Calculated properties

* CdZnO2 (cadmium zinc oxide) (Cmmm): TPSS (remark: doubtful: it includes the strain energy of another functional's geometry) enthalpy of formation -1.17 eV/atom
* monoclinic HfO2: DFT (PBEsol) length of lattice vector a 5.075 Å, b lattice parameter 5.154 Å, unit cell dimension c 5.249 Å, volumetric mass density 10.33 g/cm³, mean NN distance 2.062 Å, β angle of the conventional unit cell 99.57 deg; vs observed: a = 5.117, b = 5.175, c = 5.291 Å (on the paper's own axes), density = 10.108 g/cm³ (monoclinic, baddeleyite type, 298 K, X-ray density)
* La2Al3Pb intermetallic (Pmm2): DFT-LDA calculated band-gap energy 0.00 eV
* Y2ScGaAlN5 (Cm), -1.5% uniaxial strain along [100]: DFT (PBEsol) atomic volume 11.6 Å³ per atom
* Sb2O2ClBr, isolated sheet: DFT-LDA valence band maximum below the vacuum level 7.17 eV
* HfSi3C4 (Pm), at 3 GPa: r2SCAN meta-GGA density of states within about 0.2 eV of the Fermi energy 0.206 states/eV per atom
* Gd7Ni5In6Ge3 (gadolinium nickel indium germanide) (P-6): PBE+U atomic volume 21.5 Å³ per atom
* SnSi7C8 (P3m1), +4.5% shear strain between [11-20] and [0001]: DFT (PBE) conduction-band effective mass 0.43 mₑ
* HfTaCSi (P4/mmm): DFT (PBE) enthalpy of formation -0.19 eV/atom
* FeCoNi (P3m1), -1% uniaxial strain along [0001]: MACE-MPA-0 (machine-learned potential) atomic volume 11.3 Å³ per atom
* BP (P63/mmc): DFT (PBE) atomic volume 10.3 Å³ per atom; vs observed: BP (F-43m): volume = 11.77 Å³/atom (diffraction)
* Mg2InGa3O8 (magnesium indium gallium oxide) (R-3m), +1.6% biaxial strain in the (0001) plane, other dimensions held: MACE-MPA-0 (machine-learned potential) total energy per atom referenced to zero strain 6.342 meV per atom, average of the two in-plane principal stresses (tension taken as positive) 5.416 GPa
* In3GaAlN5 (indium gallium aluminum nitride) (R3m): mBJ conduction-band effective mass 0.16 mₑ
* Sr2PdO3 (strontium palladium oxide) (Immm), +2% uniaxial strain along [001], other dimensions held: r2SCAN meta-GGA (remark: without LO-TO splitting) highest optical phonon frequency at Γ 625 cm^-1
* Ba2TiSnO6 (barium titanium tin oxide) (P4/mmm): LAK (remark: doubtful: it includes the strain energy of another functional's geometry) enthalpy of formation -2.97 eV/atom
* Ni (Im-3m): DFT (PBEsol) net spin moment 0.55 μ_B/atom; vs observed: Ni (bcc, Im-3m): saturation moment per atom = 0.52 μB (film, grown on GaAs(100), thickness up to 3.5 nm)
* WMoS2Se2 (Pm), -1.5% biaxial strain in the (001) plane: GW (G0W0 from PBE) (remark: doubtful) calculated minimum direct band gap 1.706 eV; vs observed: WMoS2Se2 (alloy, P63/mmc): optical gap = 1.74 eV (nanostructure, UV-Vis absorbance)
* NaTiAs (sodium titanium arsenide) (P4/nmm): DFT (PBEsol) atomic volume 20.6 Å³ per atom
* Si5C4Ge (P3m1): DFT (PBEsol) density of states within about 0.2 eV of the Fermi energy 0.131 states/eV per atom
* ZrSiC2 (P63mc), -0.75% biaxial strain in the (0001) plane: GLLB-SC calculated minimum direct band gap 1.839 eV
* SrCaTi2O6 (strontium calcium titanium oxide) (Imm2): SevenNet-0 (machine-learned potential) enthalpy of formation -3.17 eV/atom
* BaYNiO4 (barium yttrium nickel oxide) (Pnma): PBE+U net spin moment 0.14 μ_B/atom
* Sn2S3Se, isolated sheet, +1% biaxial strain in its plane: DFT-LDA (remark: doubtful) valence band maximum below the vacuum level 6.51 eV
* SiGe5N8 (Pm), +2.4% uniaxial strain along [010]: DFT (PBE) length of lattice vector a 7.993 Å, b lattice parameter 3.152 Å, unit cell dimension c 8.013 Å, volumetric mass density 4.774 g/cm³, mean NN distance 1.826 Å, shortest bond length from N to its first coordination sphere 1.746 Å